{"compound": "AuFeV2O7", "space_group": "C2, monoclinic", "method": "PBE", "formation energy from the elements [eV/atom]": -1.70}
{"compound": "Ti2Si3C5", "space_group": "R3m, rhombohedral", "method": "PET-OMat-S (machine-learned potential)", "incompressibility [GPa]": 180}
{"compound": "Cs2InBiF6", "space_group": "Fm-3m, cubic", "method": "PBE", "calculated direct gap Eg,dir [eV]": 1.543}
{"compound": "Si (elemental silicon)", "method": "GFN1-xTB (tight binding)", "remark": "without LO-TO splitting", "highest phonon wavenumber at q = 0 (without LO–TO splitting) [1/cm]": 440, "experimental value": "highest zone-centre phonon 520 cm⁻¹ (diamond cubic, single crystal, micro-Raman)"}
{"compound": "Ag2ZnSnTe4", "space_group": "Ama2, orthorhombic", "method": "SevenNet-0 (machine-learned potential)", "cell volume per atom [A^3/atom]": 33.6}
{"compound": "CsNbWO6", "space_group": "Imma, orthorhombic", "method": "PBEsol", "cell volume per atom [A^3/atom]": 15.6}
{"compound": "CdCoO3", "space_group": "P4/mmm, tetragonal", "system": "at 2 GPa", "method": "PBEsol", "total magnetic moment per atom [μB per atom]": 0.47}
{"compound": "TaW", "space_group": "Cmmm, orthorhombic", "system": "-3% uniaxial deformation along [010]", "method": "MACE-MPA-0 (machine-learned potential)", "remark": "without LO-TO splitting", "highest phonon wavenumber at q = 0 (without LO–TO splitting) [1/cm]": 184}